According to DFT (PBE), tetragonal ordered Ba₂AlTa₀.₅Nb₀.₅O₆ in I4/mmm has a mean atomic volume of 13 Å³/atom.
According to DFT (PBE), hexagonal ordered AgGa₀.₅Al₀.₅O₂ in P6̄m2 has a lattice parameter a of 2.976 Å, a c-axis lattice parameter of 24.93 Å, a calculated density of 6.535 g/cc and an average nearest-neighbor distance ⟨dNN⟩ of 2.019 Å.
According to r2SCAN+rVV10, perovskite YGaO₃ in Pnma has a mean atomic volume of 11 Å³/atom.
According to GFN1-xTB (tight binding), monoclinic AlGa₅N₆ in Cm has a mean atomic volume of 13 Å³/atom.
According to PET-OMat-S (machine-learned potential), hexagonal Hf₆BiSb in P6̄m2 has a mean atomic volume of 22 Å³/atom.
According to rVV10, WNbS3Se in P3m1 has a density of states within about 0.2 eV of the Fermi energy of 0.466 states/eV per atom.
According to MACE-MPA-0 (machine-learned potential), Ge3Si3N8 in Cc (at 5 GPa) has a mean atomic volume of 11 Å³/atom.
According to PET-OMat-S+D3(BJ) (machine-learned potential), monoclinic VCl₂ in C2/m (+0.75% biaxial strain in the (001) plane) (remark: doubtful: it relaxed to a cell whose proportions differ from the given one's by over 8%) has a strain energy per atom of 0.556 meV per atom and a mean in-plane normal stress in the tension-positive convention of 0.623 GPa.
According to DFT-LDA, tetragonal Ba₂TaIrO₆ in P4/mmm (+3% biaxial strain in the (001) plane) has a mean atomic volume of 14 Å³/atom.
Measurements on NbP (I41md) find a C44 of 109 GPa (tetragonal non-centrosymmetric, single crystal, 77 K, ultrasound pulse-echo). According to PET-OMAD-S (machine-learned potential), tetragonal NbP in I4₁md has an elastic stiffness c44 of 91.18 GPa, a ν (Hill average) of 0.276, a polycrystalline longitudinal elastic wave velocity vl of 6.752 km/s, a polycrystalline shear wave velocity of 3.757 km/s and a θD from elastic constants of 498.8 K.
According to DFT (PBE), monoclinic ordered In₀.₅Al₀.₅Sb in Cm (+0.5% biaxial strain in the (100) plane) has a longest In–X distance (X = first-shell neighbor) of 3.840 Å and a strain along the (100) plane normal of -0.415 %.
According to PET-OMat-S (machine-learned potential), Ni2NCl in P-4m2 (remark: without LO-TO splitting) has a highest optical phonon frequency at Γ of 650 cm⁻¹.